r2SCAN meta-GGA run on K₄SiGeP₄ in I222, orthorhombic, -2% uniaxial strain along [001] finished: longest distance from Ge to its first shell of neighbours = 2.346 Å, mean transverse strain = 0.452 %
PET-OMAD-S+D3(BJ) (machine-learned potential) run on indium gallium zinc oxide in R3m, rhombohedral, -0.5% biaxial strain in the (10-10) plane finished: volume = 11.5 Å³/atom
PET-MAD-S 1.6+D3(BJ) (machine-learned potential) run on γ-gallium monoselenide, -0.8% uniaxial strain along [11-20] (remark: without LO-TO splitting) finished: highest zone-center phonon = 306 cm-1 [observed: unstrained GaSe (γ, R3m): highest zone-centre phonon 307.4 cm⁻¹ (single crystal, 298 K, A1 mode, Raman scattering)]
GGA-PBEsol run on Ti₂InN in R3m, rhombohedral finished: formation energy = -1.20 eV/atom
HSE06 hybrid DFT run on InGaAlN3 in P3m1, at 2.5 GPa finished: calculated smallest direct gap = 2.000 eV
GGA-PBEsol run on ZnBr₃ in C2, monoclinic, on the lattice of HgBr3 finished: lowest optical phonon at the zone centre (negative if imaginary) = 22.80 cm⁻¹, mean electronic relative permittivity = 3.435, long-wavelength refractive index (mean over directions) = 1.853
PET-OMat-S (machine-learned potential) run on Hf₂SnNbO₈ in Cmm2, orthorhombic finished: lowest optical phonon at the zone centre (negative if imaginary) = 98.52 cm⁻¹
r2SCAN meta-GGA run on YZr₅Al₄ in P4/mmm, tetragonal (remark: doubtful: the average over energy may be far from the value at the Fermi level itself, and can even change the other way) finished: density of states within about 0.2 eV of the Fermi level = 0.876 states/eV per atom
HSE06 hybrid DFT run on Ta₄Ni₃ in P6/mmm, hexagonal finished: elastic Debye temperature = 402.2 K
PBEsol+D3(BJ) run on Na₂CdBr₄ in Cmmm, orthorhombic finished: volume = 26.8 Å³/atom
PET-OMat-S (machine-learned potential) run on NiAs-type baria in P6₃/mmc, hexagonal, -1.2% uniaxial strain along [1-100] (remark: without LO-TO splitting) finished: highest zone-center phonon = 412 cm-1 [observed: unstrained BaO (Fm-3m): highest zone-centre phonon 146 cm⁻¹ (infrared TO mode)]
r2SCAN meta-GGA run on GeNb₂SiSb₂ in P4̄m2, tetragonal finished: resistivity times mean free path, ρλ (along c) = 61.69 10⁻¹⁶ Ω m²
GGA-PBEsol run on AgCdBi in C2/m, on the lattice of AgZnBi (remark: without LO-TO splitting) finished: highest zone-center phonon = 190 cm-1
PET-OMat-S (machine-learned potential) run on VMnFeSn in F4̄3m, cubic (remark: without LO-TO splitting) finished: highest zone-center phonon = 272 cm-1
GGA-PBEsol run on Ba2HFBr2 in P-4m2 finished: electron effective mass = 0.51 m_e
HSE06 hybrid DFT run on LaAuGa₆ in P4/mmm, tetragonal, -2% biaxial strain in the (100) plane finished: calculated band gap = 0.00 eV
PBE0 run on Al₄C₂SSe in I4̄, tetragonal finished: calculated band gap = 2.96 eV
optB86b-vdW run on CdSnGeZnO4 in Pm, +1.5% shear strain between [010] and [001] finished: energy relative to the unstrained cell = 0.273 meV/atom, shear stress = 0.387 GPa
DFT-LDA run on Sr₂Zn₂Al in Immm, orthorhombic finished: volume = 24.2 Å³/atom
r2SCAN meta-GGA run on AlB2-type yttrium disilicide, +1.2% shear strain between [0001] and [1-100] (remark: without LO-TO splitting) finished: highest zone-center phonon = 405 cm-1
GGA-PBEsol run on Ni₂In₂SnSb in P4̄m2, tetragonal, on the lattice of Au2In2SnSb finished: density of states within about 0.2 eV of the Fermi level = 0.585 states/eV per atom, Drude plasma energy (mean over directions) = 4.123 eV, Drude plasma energy (in the basal plane) = 4.338 eV, Drude plasma energy (along c) = 3.656 eV, resistivity times mean free path, ρλ (mean over directions) = 17.28 10⁻¹⁶ Ω m², resistivity times mean free path, ρλ (in the basal plane) = 15.76 10⁻¹⁶ Ω m²
r2SCAN meta-GGA run on Hf₄AlSiC₂ in P6̄m2, hexagonal finished: resistivity from phonons at 300 K (in the basal plane) = 28.30 μΩ cm, resistivity from phonons at 300 K (along c) = 42.60 μΩ cm, electron-phonon coupling constant λ = 0.506, electrons' mean free path at 300 K = 5.932 nm
GGA-PBEsol run on Mg₂CdZnO₄ in I4̄2m, tetragonal finished: volume = 12.8 Å³/atom
r2SCAN meta-GGA run on ordered PdSi₀.₇₅Ge₀.₂₅ in Pm, monoclinic finished: formation energy = -0.49 eV/atom
HSE06 hybrid DFT run on CaRhSi in P4/nmm, tetragonal finished: formation energy = -0.95 eV/atom
GGA-PBEsol run on Sr₃Sc₂O₅Te in P4/mmm, tetragonal finished: calculated smallest direct gap = 2.423 eV
r2SCAN meta-GGA run on Pb₂SnSe₂Te in P3̄m1, trigonal, +1.5% biaxial strain in the (10-10) plane finished: volume = 30.9 Å³/atom
GAM run on AlNiP in P6̄m2, hexagonal, on the lattice of MgNiP (remark: without LO-TO splitting) finished: highest zone-center phonon = 387 cm-1
GGA-PBEsol run on Pd₄Se in P4̄2₁c, tetragonal, +3.6% uniaxial strain along [001] finished: calculated band gap = 0.00 eV [observed: unstrained Pd4Se (P-421c): band gap 0 eV (a metal, no gap)]
DFT-LDA run on NaGeCl₃ in R3c, rhombohedral finished: electron effective mass = 1.06 m_e
r2SCAN meta-GGA run on Ag3AuSn in Cm finished: mean distance from Ag to its 12 nearest neighbours = 2.971 Å, mean distance from Au to its 12 nearest neighbours = 2.972 Å
r2SCAN meta-GGA run on SrCaBi₂O₆ in R3, rhombohedral, -2.25% biaxial strain in the (10-10) plane finished: lattice constant c = 14.22 Å, density = 7.169 g/cm³, mean distance to the nearest neighbour = 2.168 Å, shortest distance from Sr to its first shell of neighbours = 2.467 Å, longest distance from Sr to its first shell of neighbours = 2.811 Å, strain normal to the (10-10) plane = 1.988 %